Computed values

2H-AgInO2 (space group P63/mmc) by B3LYP → calculated E_gap 1.91 eV [measured: AgInO2 (3-layer polytype, R-3m): band gap 2.1 eV (powder, diffuse reflectance)]
BiSbSTe₂ (space group Pm, no. 6) by HSE06@PBE (remark: doubtful: the step to a band edge, which was taken from another method's bands, may not hold here) → calculated E_gap 0.54 eV
cubic cesium lead bromide (space group Pm-3m, no. 221), -0.75% biaxial strain in the (001) plane by DFT-LDA → calculated E_gap 1.05 eV
BST50 (space group Fm-3m, no. 225), +1.5% biaxial strain in the (110) plane, other dimensions held by WC → calculated E_gap 1.60 eV [measured: Ba0.5Sr0.5TiO3 (alloy, Pm-3m): optical gap 3.2 eV (film, spin-coated at 8000 rpm on Si(100), annealed 850 C, reflectance Tauc plot)]
CdF2, sheet by GGA-PBEsol → calculated E_gap 3.82 eV
Ba₃SiSe (space group Pm-3m, no. 221) by HSE → calculated E_gap 0.00 eV
Li2SnMoO6 (space group R3) by GGA-PBEsol → calculated E_gap 2.21 eV
AgNiAu₂ (space group Pmm2, no. 25), at 16 GPa by r²SCAN → calculated E_gap 0.00 eV
BeZnSeTe (space group P3m1) by PBE0@PBE → calculated E_gap 2.78 eV
Ba2TiSnO6 (space group P4mm), +3% uniaxial strain along [110], other dimensions held by GGA-PBEsol → calculated E_gap 2.19 eV
AlBP2 (space group P1), P1 order by HSE06@PBE → calculated E_gap 1.43 eV
Sc6InN7 (space group Immm) by LAK → calculated E_gap 0.97 eV
Ge3Si3N8 (space group Cc), at 5 GPa by HSE06@PBE → calculated E_gap 5.25 eV
PdRh₃ (space group Pm-3m, no. 221) by r²SCAN → calculated E_gap 0.00 eV
Zr₃HfS₈ (space group R-3m, no. 166) by GGA-PBE → calculated E_gap 0.00 eV
cadmium selenide (space group P6₃mc, no. 186), on the lattice of CdS by MS2 → calculated E_gap 1.22 eV [measured: unstrained CdSe (hexagonal, P63mc): band gap 1.7 eV]